Th2S3 (Pnma): theory against experiment

Formation energy
- calculated, PBE0: -2.2 eV/atom
- calculated, SCAN: -2.194 eV/atom
- calculated, BLYP: -1.997 eV/atom
- calculated, DFT (LDA): -2.091 eV/atom
- calculated, rVV10: -2.043 eV/atom
- calculated, optB88-vdW: -2.119 eV/atom
- calculated, DFT (PBE): -1.971 eV/atom
- calculated, HSEsol: -2.222 eV/atom
- calculated, r2SCAN+D4: -2.262 eV/atom
- calculated, hybrid DFT (HSE06): -2.169 eV/atom
- calculated, DFT (PBEsol): -2.037 eV/atom
- calculated, DFT (r2SCAN): -2.229 eV/atom
- calculated, rev-vdW-DF2: -2.084 eV/atom
- calculated, HSE06, corrected for spin-orbit coupling: -2.163 eV/atom
- expt.: -258.6 kcal/mol, or -2.243 eV/atom (formation enthalpy, 298 K, solution calorimetry)
- expt.: -1083.7 kJ/mol, or -2.2464 eV/atom (formation enthalpy, 298 K)
- expt.: -262 kcal/mol, or -2.272 eV/atom (formation enthalpy, 298 K)

Density
- calculated, DFT (PBE): 7.98 g/cm³
- calculated, r2SCAN+rVV10: 8.02 g/cm³
- calculated, DFT (r2SCAN): 7.92 g/cm³
- expt.: 7.87 g/cm³ (Sb2S3 type, theoretical density from lattice parameters, X-ray diffraction)
- expt.: 7.88 g/cm³ (theoretical density)

Volume
- calculated, RPBE: 23.85 Å³/atom
- calculated, r2SCAN0: 23.45 Å³/atom
- calculated, HSEsol: 22.58 Å³/atom
- calculated, MACE-MPA-0 (a learned potential that was trained on PBE), at its own relaxed structure and not DFT's: 23.23 Å³/atom
- calculated, PET-OMat (a learned potential that was trained on PBE), at its own relaxed structure and not DFT's: 23.34 Å³/atom
- calculated, DFT (r2SCAN): 23.48 Å³/atom
- calculated, B3LYP: 24.51 Å³/atom
- calculated, rVV10: 24.09 Å³/atom
- calculated, DFT (PBEsol): 22.4 Å³/atom
- calculated, BLYP: 24.87 Å³/atom
- calculated, hybrid DFT (HSE06): 23.13 Å³/atom
- calculated, DFT (PBE): 23.33 Å³/atom
- calculated, PBE0: 23.22 Å³/atom
- calculated, DFT (LDA): 22.03 Å³/atom
- expt.: 23.61 Å³/atom (diffraction)